Simulation summary

DFT-HSE06 predicts that Bi3AsSe3 (P2_1/m, no. 11) has an atomic volume of 31.0 Å^3/atom.
SevenNet-l3i5 (machine-learned potential) gives In3NiRh2Mg3 (P-62m, no. 189) an atomic volume of 18.1 Å^3/atom.
DFT-HSE06 predicts that ordered Cs0.5Rb0.5CdSb0.5As0.5 (P1, no. 1) has an atomic volume of 33.8 Å^3/atom.
vdW-DF-C09 predicts that ordered Hg0.5Zn0.5S0.5Te0.5 (Cm, no. 8) has an atomic volume of 27.3 Å^3/atom.
DFT-HSE06 gives Sn2SiSeS3 (Cm) an atomic volume of 29.0 Å^3/atom.
DFT-r2SCAN gives Bi3CoMn2S6 (C2/m, no. 12) (remark: doubtful) an atomic volume of 21.5 Å^3/atom.
DFT-PBEsol predicts that AlTi2C MAX phase (P6_3/mmc, no. 194) has an atomic volume of 13.6 Å^3/atom.
EAM (force field) gives B2 Mo0.5W0.5 an atomic volume of 15.9 Å^3/atom.
MACE-MPA-0 (machine-learned potential) gives CuSbSe (Pnma, no. 62) an atomic volume of 25.7 Å^3/atom.
r²SCAN+D3(BJ) predicts that At2Br (C2) has an atomic volume of 42.9 Å^3/atom.
DFT-r2SCAN predicts that rock-salt ZrN has an atomic volume of 12.1 Å^3/atom. As measured, it has a volume of 11.99 Å³/atom (diffraction).
DFT-PBEsol predicts that Co2SrN2 (I4/mcm, no. 140) has an atomic volume of 14.7 Å^3/atom.